Calculated properties

Li$_4$Co$_3$AlO$_8$ [No. 166]; PBE+U; maximum site-projected spin moment: 0.000 μ_B
WVSe$_2$Te$_2$ [No. 187], ferromagnetic configuration; DFT-LDA; maximum site-projected spin moment: 0.902 μ_B
Rb2NaFe2F7 [I4/mmm]; r²SCAN; maximum site-projected spin moment: 3.660 μ_B
Sc$_2$Co$_7$B$_3$ [No. 191]; GGA-PBE; maximum site-projected spin moment: 1.600 μ_B
SnFeGe [No. 46], antiferromagnetic order between adjacent (100) planes; GGA-PBE; maximum site-projected spin moment: 0.000 μ_B
Cr$_7$Ag$_6$O$_{14}$ [No. 148]; r²SCAN; maximum site-projected spin moment: 2.870 μ_B
Cs$_2$TlFeF$_6$ [No. 225], strained +2.25% in shear between [110] and [001]; GGA-PBE; maximum site-projected spin moment: 4.297 μ_B
NbV3O8 [C2/m]; SCAN; maximum site-projected spin moment: 1.361 μ_B
BaMn$_2$Sb$_2$O$_7$ [No. 5]; PBE+U; maximum site-projected spin moment: 3.800 μ_B
H2NiO2 [P-3m1], at 1 GPa; r²SCAN+rVV10; maximum site-projected spin moment: 1.685 μ_B; vs experiment: H2NiO2 (beta, brucite type, P-3m1) at ambient pressure: ordered moment 2 μB (powder, for Ni, neutron diffraction)
CsSrFeO$_3$ [No. 64]; PBE+U; maximum site-projected spin moment: 4.110 μ_B
MnBi$_2$Se$_4$ [No. 12], -1% (001) biaxial strain; GGA-PBE; maximum site-projected spin moment: 4.673 μ_B; vs experiment: unstrained MnBi2Se4 (C2/m): ordered moment 3.45 μB (single crystal, for Mn, 4.2 K, single-crystal neutron diffraction)
MnNiCl$_4$ [No. 65], strained +2.25% in shear between [001] and [010]; PW91; maximum site-projected spin moment: 4.188 μ_B; ΔE vs. the undeformed cell: 0.882 meV/atom; shear stress τ: 0.635 GPa
Na$_2$Co$_2$C$_2$O$_7$ [No. 9]; PBE+U; maximum site-projected spin moment: 2.630 μ_B
Ba3NiRhO6 [R-3c]; r²SCAN; maximum site-projected spin moment: 1.560 μ_B
K$_2$MnS$_2$ [No. 72]; PBE0 (remark: not the ground state); maximum site-projected spin moment: 4.295 μ_B; vs experiment: ordered moment 2.279 μB (orthorhombic K2MnS2 type, single crystal, for Mn, 4 K, single-crystal neutron diffraction)
K$_2$GdNb$_5$O$_{15}$ [No. 65]; PBE+U; maximum site-projected spin moment: 6.830 μ_B
Mn$_5$SiC$_2$ [No. 140]; GGA-PBE; maximum site-projected spin moment: 1.000 μ_B
CeLaSb$_2$Te$_2$ [No. 99]; GGA-PBEsol; maximum site-projected spin moment: 0.583 μ_B
Pb$_2$NiVO$_6$ [No. 12]; r²SCAN; maximum site-projected spin moment: 1.660 μ_B
calcite-type FeBO$_3$; BLYP; maximum site-projected spin moment: 3.781 μ_B; vs experiment: ordered moment 4.7 μB (for Fe, 77 K)
CuMnO$_2$ [No. 2], 4.5 GPa; GGA-PBEsol; maximum site-projected spin moment: 3.061 μ_B; vs experiment: CuMnO2 (triclinic low-temperature crednerite (C-1 setting), P-1) at ambient pressure: ordered moment 3.03 μB (for Mn, 4 K, neutron powder diffraction)
cubic KMnF$_3$, ferromagnetic configuration; GGA-PBEsol; maximum site-projected spin moment: 4.145 μ_B; vs experiment: KMnF3 (perovskite, Pm-3m): ordered moment 5 μB (for Mn)
MnCo$_3$Cr$_8$O$_{16}$ [No. 115]; r²SCAN; maximum site-projected spin moment: 4.420 μ_B
perovskite RbMnF$_3$, biaxially strained by +2% in the (001) plane, cell otherwise fixed; AM05; maximum site-projected spin moment: 4.533 μ_B; ΔE vs. the undeformed cell: 5.404 meV/atom; mean biaxial stress (tension positive): 2.716 GPa
CrN [No. 139], 2.5 GPa; GGA-PBE; maximum site-projected spin moment: 2.039 μ_B; vs experiment: CrN (phase not stated) at ambient pressure: ordered moment 2.36 μB (for Cr, 4.2 K, low-temperature distorted phase, neutron diffraction)
Eu2SiS4 [P21/m]; PBE+U; maximum site-projected spin moment: 6.740 μ_B
MgMnS$_2$ [No. 8]; GGA-PBEsol (remark: not the ground state); maximum site-projected spin moment: 4.226 μ_B
Re2O4Cl5 [P1]; GGA-PBEsol; maximum site-projected spin moment: 0.718 μ_B
HgV2P4O14 [P-1]; GGA-PBE; maximum site-projected spin moment: 1.401 μ_B
Cu$_2$CdSnO$_4$ [No. 99]; rVV10 (remark: doubtful); maximum site-projected spin moment: 0.124 μ_B
weberite-type Ag$_2$NiInF$_7$; PBE+U; maximum site-projected spin moment: 1.840 μ_B